1. HfZrO₄(010) surface (space group #59), 7.1 Å film: revPBE CBM depth below vacuum 2.1 eV
2. AlInPAs (space group #6): PET-OMAD-S (machine-learned potential) ΔE_mix vs. Pm In₂PAs and Pm Al₂PAs 11.50 meV/atom
3. Mg₄Si₃GeN₈ (space group #1): PBEsol cell volume per atom 11 Å³ per atom
4. ThSbTe (space group P4/nmm), (100) surface, 4.4 Å film: r2SCAN specific surface energy 0.6 J/m^2
5. HfSiO (space group #129): rev-vdW-DF2 (remark: doubtful) average DOS within approximately ±0.2 eV of the Fermi level 0.148 states/eV per atom
6. NbWMo₂(010) surface (space group #35), 9.1 Å film: PBE electron work function 4.6 eV
7. In₂PAs(112̄0) surface (space group #156), 8.4 Å film: PBE (remark: doubtful: it includes the strain energy of another functional's geometry) specific surface energy 0.4 J/m^2
8. Na₄HgP₂ (space group #166), As_P center, 1 in 8: LDA substitutional energy -0.2 eV
9. Li₂CuO₂ (space group #71): r2SCAN magnetization M 0.2 μB/atom; vs expt.: saturation moment per atom = 0.198 μB (single crystal, in a saturating field, 1.45 K, pulsed-field magnetization to 60 T)
10. GaAlN₂ (space group #156), neutral V_N center (site 6 of 6), 48-atom cell, from the pure elements: r2SCAN E_form 4.4 eV
11. GaSbP6 (space group R3m): PBEsol lowest Γ-point phonon frequency excluding acoustic modes (imaginary reported as negative) 79.42 cm-1
12. PbSnI₆ (space group #146): PBE+D3 C13 7.40 GPa, C33 18.36 GPa, C44 4.91 GPa, polycrystalline Poisson's ratio ν (Hill average) 0.301